Simulation summary

## Ga₃Fe₄Ag₅Se₁₂ [I4̄], pH: 7
a Pourbaix diagram (r2SCAN, with tabulated energies of ions and oxides) results
driving force to decompose in water at pH 7 and −0.8 V: 0.620 eV per atom
share of its atoms other than O and H that dissolve or leave as gas at pH 7 and −0.8 V: 50 %
volume of the solids with oxygen that it turns into at pH 7 and −0.8 V, over its own: 0.00